{"formula": "lead thiosilicate", "sg": "Ama2", "xc": "LDA", "electron effective mass [m_e]": 0.80}
{"formula": "C4H5F2NO2", "sg": "P21/c", "case": "at 4.5 gigapascals", "lab value": "C4H5F2NO2 (P21/c) at ambient pressure: volume 9.49 Å³/atom (293 K, diffraction)", "xc": "r2SCAN+D3(BJ)", "volume [Å³/atom]": 8}
{"formula": "ZrPdCuIn", "sg": "F-43m", "xc": "MS-PBEl", "calculated band gap [eV]": 0.0}
{"formula": "Mn2Co3Al", "sg": "Cmmm", "xc": "PBEsol", "lattice constant a [Å]": 3.952, "lattice constant b [Å]": 11.87, "lattice constant c [Å]": 2.842, "density [g/cm³]": 7.816, "mean distance to the nearest neighbour [Å]": 2.421, "shortest distance from Al to its first shell of neighbours [Å]": 2.434}
{"formula": "tungsten disulfide", "sg": "Pa-3", "xc": "LDA", "remark": "doubtful: it includes the strain energy of another functional's geometry", "energy relative to the trigonal prismatic (2H) structure [meV/atom]": 651.7}
{"formula": "ordered Na0.5Li0.5GeCl3", "sg": "R3", "xc": "vdW-DF2", "formation energy [eV/atom]": -1.5}
{"formula": "CClF3", "sg": "Cmc21", "case": "at 1 GPa", "xc": "r2SCAN+D3(BJ)", "calculated band gap [eV]": 7.2}
{"formula": "Mg3RuAu2", "sg": "P4/mmm", "xc": "PBEsol", "density of states within about 0.2 eV of the Fermi level [states/eV per atom]": 0.559}
{"formula": "Zr6VSb2", "sg": "P-62m", "xc": "PET-OMat-S (machine-learned potential)", "bulk modulus [GPa]": 99}
{"formula": "C4H5ClN2O4", "sg": "P21/c", "xc": "rVV10", "remark": "doubtful", "electron effective mass [m_e]": 6.42}
{"formula": "HfSn2S5Se", "sg": "Cm", "case": "at 1 gigapascals", "xc": "TASK", "remark": "doubtful", "hole mass (harmonic mean over directions) [m_e]": 0.764}
{"formula": "ordered Sr1.5Ca1.5As2Bi", "sg": "P-62m", "xc": "HSE06", "calculated band gap [eV]": 0.2}
{"formula": "Mn2FePtNi2", "sg": "P4mm", "xc": "MACE-MPA-0 (machine-learned potential)", "elastic constant C44 [GPa]": 114.2, "Poisson's ratio (Hill average)": 0.335, "longitudinal speed of sound in a polycrystal [km/s]": 4.833, "transverse speed of sound in a polycrystal [km/s]": 2.407, "elastic Debye temperature [K]": 341.2}
{"formula": "BaAl2In2O7", "sg": "P63/m", "case": "at 4.5 gigapascals", "xc": "PBEsol", "elastic constant C33 [GPa]": 267.6, "elastic constant C44 [GPa]": 58.84, "Poisson's ratio (Hill average)": 0.326, "longitudinal speed of sound in a polycrystal [km/s]": 6.532, "transverse speed of sound in a polycrystal [km/s]": 3.318, "elastic Debye temperature [K]": 464.8}
{"formula": "RuAl2", "sg": "Fddd", "case": "+2% biaxial strain in the (001) plane", "lab value": "RuAl2 (orthorhombic TiSi2 type, Fddd): a = 8.011, b = 4.716, c = 8.788 Å (ceramic, powder XRD, on the paper's own axes); unstrained RuAl2 (Fddd): density 6.206 g/cm³ (X-ray)", "xc": "r2SCAN", "lattice constant a [Å]": 4.801, "lattice constant b [Å]": 8.139, "lattice constant c [Å]": 8.699, "density [g/cm³]": 6.059, "mean distance to the nearest neighbour [Å]": 2.563, "shortest distance from Ru to its first shell of neighbours [Å]": 2.563}
{"formula": "CaYFe2O5", "sg": "P4/mmm", "xc": "PET-OMat-S (machine-learned potential)", "elastic constant C44 [GPa]": 34.31, "Poisson's ratio (Hill average)": 0.330, "longitudinal speed of sound in a polycrystal [km/s]": 6.262, "transverse speed of sound in a polycrystal [km/s]": 3.154, "elastic Debye temperature [K]": 452.5}